{"compound": "beta-Ge3N4", "space_group": "P63/m", "system": "Ag substituting for Ge, 8.33% Ag", "method": "r2SCAN", "a-axis lattice constant [Å]": 8.079, "cell length c [Å]": 3.076, "average of the 4 shortest interatomic distances from the doping site [Å]": 2.130, "relative change in volume per atom [%]": 1.103}
{"compound": "TiZnIn2", "space_group": "P4/mmm", "method": "r2SCAN", "a-axis lattice constant [Å]": 4.237, "cell length c [Å]": 4.131}
{"compound": "ordered Cd0.5Hg0.5S", "space_group": "I-42d", "method": "HSE06", "a-axis lattice constant [Å]": 5.900, "cell length c [Å]": 11.82, "ρ [g/cm3]": 6.086, "mean NN distance [Å]": 2.553, "minimum nearest-neighbour distance [Å]": 2.548}
{"compound": "HgCd2S3", "space_group": "P1", "system": "Bi(Hg) defect, 1 of 6 replaced", "method": "r2SCAN", "a-axis lattice constant [Å]": 5.941, "cell length b [Å]": 7.261, "cell length c [Å]": 8.397, "average of the 4 shortest interatomic distances from the doping site [Å]": 2.719, "relative change in volume per atom [%]": 2.356}
{"compound": "SrMgPtGa2", "space_group": "C2", "method": "r2SCAN", "a-axis lattice constant [Å]": 6.211, "cell length b [Å]": 11.06, "cell length c [Å]": 4.374}
{"compound": "TaNb2MoS8", "space_group": "P-6m2", "system": "Sc substituting for Ta, 1 in 4", "method": "rVV10", "a-axis lattice constant [Å]": 3.348, "cell length c [Å]": 24.64, "average of the 6 shortest interatomic distances from the doping site [Å]": 2.550, "relative change in volume per atom [%]": 0.802}
{"compound": "NbTi5Si6", "space_group": "Immm", "system": "As substituting for Si (site 1 of 3), 1 in 12", "method": "r2SCAN", "a-axis lattice constant [Å]": 3.590, "cell length b [Å]": 4.441, "cell length c [Å]": 22.45, "average of the 12 shortest interatomic distances from the doping site [Å]": 2.797, "relative change in volume per atom [%]": 1.868}
{"compound": "ZnIn6GeN8", "space_group": "Pm", "system": "Cd substituting for In (site 6 of 6), 1 in 12", "method": "r2SCAN", "a-axis lattice constant [Å]": 6.081, "cell length b [Å]": 3.427, "cell length c [Å]": 11.25, "average of the 4 shortest interatomic distances from the doping site [Å]": 2.214, "relative change in volume per atom [%]": 0.228}
{"compound": "MgRh4Zn2Ge", "space_group": "P4/mmm", "method": "r2SCAN", "a-axis lattice constant [Å]": 4.246, "cell length c [Å]": 6.044}
{"compound": "Cd8S6SeTe", "space_group": "R3m", "method": "HSE06", "a-axis lattice constant [Å]": 4.240, "cell length c [Å]": 83.31}
{"compound": "zincblende MgSe", "system": "Sb(Mg) defect, 1 of 27 replaced", "method": "r2SCAN", "a-axis lattice constant [Å]": 5.974, "average of the 4 shortest interatomic distances from the doping site [Å]": 2.849, "relative change in volume per atom [%]": 1.336}
{"compound": "Y8Si3Te3Se", "space_group": "R-3m", "method": "r2SCAN", "a-axis lattice constant [Å]": 8.375, "cell length c [Å]": 20.91}
{"compound": "zincblende Si0.5Ge0.5", "system": "Ni(Si) defect, 1 of 27 replaced", "method": "r2SCAN", "a-axis lattice constant [Å]": 5.537, "average of the 4 shortest interatomic distances from the doping site [Å]": 2.306, "relative change in volume per atom [%]": -0.461}
{"compound": "Nb2C", "space_group": "Pnma", "system": "Bi(Nb) defect (site 2 of 2), 1 of 16 replaced", "method": "PBEsol", "a-axis lattice constant [Å]": 10.98, "cell length b [Å]": 3.100, "cell length c [Å]": 4.955, "average of the 3 shortest interatomic distances from the doping site [Å]": 2.470, "relative change in volume per atom [%]": 2.005}
{"compound": "Heusler GaMnCo2", "space_group": "Fm-3m", "method": "r2SCAN", "a-axis lattice constant [Å]": 5.678, "experimental value": "a = 5.77 Å (L21 full Heusler, 300 K, powder XRD)"}
{"compound": "IrAg2Zn8", "space_group": "Immm", "method": "r2SCAN", "a-axis lattice constant [Å]": 4.196, "cell length b [Å]": 6.787, "cell length c [Å]": 11.50, "ρ [g/cm3]": 9.443, "mean NN distance [Å]": 2.584, "minimum nearest-neighbour distance [Å]": 2.555}
{"compound": "alpha-PbO2-type SnO2", "system": "P(O) defect, 1 of 16 replaced", "method": "r2SCAN", "a-axis lattice constant [Å]": 4.724, "cell length b [Å]": 6.017, "cell length c [Å]": 5.413, "average of the 3 shortest interatomic distances from the doping site [Å]": 2.186, "relative change in volume per atom [%]": 7.888}
{"compound": "SnZn8Au6", "space_group": "R-3", "system": "Ga(Zn) defect (6-fold site), 1 of 16 replaced", "method": "PBEsol", "a-axis lattice constant [Å]": 7.556, "cell length c [Å]": 16.05, "average of the 6 shortest interatomic distances from the doping site [Å]": 2.635, "relative change in volume per atom [%]": 0.316}
{"compound": "ordered TiPtGe0.75Si0.25", "space_group": "R3m", "system": "Ag(Pt) defect (site 4 of 4), 1 of 12 replaced", "method": "r2SCAN", "a-axis lattice constant [Å]": 4.196, "cell length c [Å]": 41.18, "average of the 8 shortest interatomic distances from the doping site [Å]": 2.604, "relative change in volume per atom [%]": 0.507}
{"compound": "SnY2N", "space_group": "P6_3/mmc", "method": "r2SCAN", "a-axis lattice constant [Å]": 3.548, "cell length c [Å]": 15.26}
{"compound": "HfLi2F6", "space_group": "P-31m", "method": "HSE06", "a-axis lattice constant [Å]": 4.986, "cell length c [Å]": 4.649, "experimental value": "a = 4.969, c = 4.637 Å (Li2ZrF6 type)"}
{"compound": "SrCO3", "space_group": "Ama2", "method": "r2SCAN", "a-axis lattice constant [Å]": 8.934, "cell length b [Å]": 6.678, "cell length c [Å]": 4.702, "ρ [g/cm3]": 3.496, "mean NN distance [Å]": 1.529, "minimum nearest-neighbour distance [Å]": 1.284, "experimental value": "SrCO3 (Pnma): density = 3.7 g/cm³ (288 to 298 K)"}
{"compound": "Al2TiSr3O9", "space_group": "P-3m1", "system": "Sn(Al) defect, 1 of 6 replaced", "method": "r2SCAN", "a-axis lattice constant [Å]": 5.465, "cell length c [Å]": 6.699, "average of the 6 shortest interatomic distances from the doping site [Å]": 2.013, "relative change in volume per atom [%]": 2.506}
{"compound": "MgLa3O", "space_group": "Pm-3m", "method": "r2SCAN", "a-axis lattice constant [Å]": 5.124}
{"compound": "HgLiFrSe2", "space_group": "I-4m2", "system": "Bi(Se) defect, 1 of 10 replaced", "method": "r2SCAN", "a-axis lattice constant [Å]": 4.461, "cell length c [Å]": 15.29, "average of the 4 shortest interatomic distances from the doping site [Å]": 3.005, "relative change in volume per atom [%]": 2.689}
{"compound": "AlCo2Zr", "space_group": "Fm-3m", "method": "r2SCAN", "a-axis lattice constant [Å]": 6.044, "experimental value": "a = 6.081 Å (L2_1 (Heusler))"}
{"compound": "AlCo2W", "space_group": "P4/mmm", "system": "Mo(W) defect, 1 of 8 replaced", "method": "r2SCAN", "a-axis lattice constant [Å]": 2.704, "cell length c [Å]": 6.563, "average of the 12 shortest interatomic distances from the doping site [Å]": 2.642, "relative change in volume per atom [%]": -0.065}
{"compound": "Au4Ag3Bi", "space_group": "Pmma", "system": "Li substituting for Au (site 1 of 2), 1 in 16", "method": "r2SCAN", "a-axis lattice constant [Å]": 9.551, "cell length b [Å]": 6.245, "cell length c [Å]": 5.066, "average of the 12 shortest interatomic distances from the doping site [Å]": 2.965, "relative change in volume per atom [%]": -0.463}
{"compound": "CoRh", "space_group": "P-3m1", "method": "r2SCAN", "a-axis lattice constant [Å]": 2.623, "cell length c [Å]": 12.61, "ρ [g/cm3]": 10.73, "mean NN distance [Å]": 2.538, "minimum nearest-neighbour distance [Å]": 2.481}
{"compound": "CsK2Au3Sb2", "space_group": "R-3m", "method": "r2SCAN", "a-axis lattice constant [Å]": 6.419, "cell length c [Å]": 21.90}
{"compound": "SnCa2S4", "space_group": "Pbam", "method": "r2SCAN", "a-axis lattice constant [Å]": 7.079, "cell length b [Å]": 11.45, "cell length c [Å]": 3.947}
{"compound": "MoN2", "space_group": "P-6m2", "system": "Cr(Mo) defect, 1 of 12 replaced", "method": "r2SCAN", "a-axis lattice constant [Å]": 2.892, "cell length c [Å]": 3.861, "average of the 6 shortest interatomic distances from the doping site [Å]": 2.025, "relative change in volume per atom [%]": -1.331}